Simulation summary

HSE06 run on MoO₆W, isolated sheet, uniaxial strain ε_xx = +1.5%, x ∥ shortest lattice vector (remark: doubtful) finished: VBM depth below vacuum = 9.18 eV
PBE run on Fe₄Si₃Sn (R3, rhombohedral) finished: unit-cell parameter a = 6.480 Å, unit-cell parameter c = 8.256 Å, mass per unit volume = 7.075 g/cc, mean nearest-neighbour distance = 2.345 Å, d_min(Sn–first shell) = 2.521 Å, distance from tin to the furthest atom in its first coordination sphere = 2.902 Å
PET-OMat-S (machine-learned potential) run on O₅TiW (Pmc2₁, orthorhombic), [001], [010] shear strain component = +1.5% finished: elastic strain energy = 0.222 meV/atom, shear stress component = 0.278 GPa
PBE run on Cd₂HgS₃ (P3m1, trigonal) finished: atomic volume = 26.4 Å³ per atom
MACE-MPA-0 (machine-learned potential) run on Ge₃N₈Si₃ (Pm, monoclinic), ε_biax = -1.5% in the (001) plane finished: elastic strain energy = 6.233 meV/atom, mean in-plane stress (negative in compression) = -5.841 GPa
GFN1-xTB (tight binding) run on Ga₂InN₃ (Cm, monoclinic), biaxially strained by +3% in the (001) plane, cell otherwise fixed finished: elastic strain energy = 15.91 meV/atom, mean in-plane stress (negative in compression) = 5.549 GPa
r2SCAN run on cristobalite-type BO₄P finished: bulk elastic modulus = 64 GPa; vs experiment: bulk modulus = 56 GPa (powder, high-pressure X-ray diffraction)
RPBE run on InAlSb2 (R3m) finished: atomic volume = 34.2 Å³ per atom